DFT results

tin germanide (SnGe$_5$) (space group P3m1), at a pressure of 1.5 GPa by SevenNet-l3i5 (machine-learned potential) -> volume 24.9 Å³/atom
CoFePt$_2$ intermetallic (space group I$\bar{4}$m2) by PET-OMat-S (machine-learned potential) (remark: not the ground state) -> volume 13.8 Å³/atom
ordered AlP$_{0.5}$Sb$_{0.5}$ (space group P3m1), biaxial ε$_∥$ = +2%, (0001) plane by PET-OMAD-S (machine-learned potential) -> volume 25.2 Å³/atom
barium lead platinum oxide (BaPbPtO$_3$) (space group C2/m) by DFT-r2SCAN -> volume 17.0 Å³/atom
ordered TiS$_{1.25}$Se$_{0.75}$ (space group Pm) by rVV10 -> volume 20.8 Å³/atom
AgPS (space group Pnma), biaxial ε$_∥$ = +2.4%, (001) plane by SG4 -> volume 20.3 Å³/atom
GaInSSe$_2$ (space group Cc), biaxial ε$_∥$ = -1.5%, (010) plane by DFT-PBEsol -> volume 24.9 Å³/atom
francium silver copper selenide (FrAgCu$_2$Se$_2$) (space group C2/m), biaxial ε$_∥$ = -2%, (010) plane by DFT-PBEsol -> volume 30.0 Å³/atom
monoclinic WO3 (space group P21/c) by DFT-PBEsol -> volume 13.7 Å³/atom; vs experimental value: volume 13.22 Å³/atom (diffraction)
ordered Sn$_{0.25}$Si$_{0.25}$Ge$_{0.5}$ (space group Pmm2), [100] axis strained uniaxially by -1.6% by GFN1-xTB (tight binding) -> volume 25.4 Å³/atom
nickel molybdenum oxide (NiMoO$_3$) (space group R$\bar{3}$), biaxial ε$_∥$ = -1%, (0001) plane by DFT-HSE06 -> volume 10.1 Å³/atom
Pt$_3$CuAl$_2$ intermetallic (space group P3m1) by PET-MAD-S 1.6 (machine-learned potential) -> volume 14.7 Å³/atom
TiAuAgCs$_2$S$_4$ (space group C222), at a pressure of 1 GPa by DFT (LDA) -> volume 24.6 Å³/atom
MgSbAs (space group Pna2$_1$) by DFT-PBEsol -> volume 30.6 Å³/atom
Cd$_2$Cs$_2$SSe$_2$ (space group C2/m) by DFT-PBEsol -> volume 32.5 Å³/atom
ordered Hg$_{0.75}$Zn$_{0.25}$S$_{0.5}$Te$_{0.5}$ (space group Pmm2) by Stillinger-Weber (force field) -> volume 27.7 Å³/atom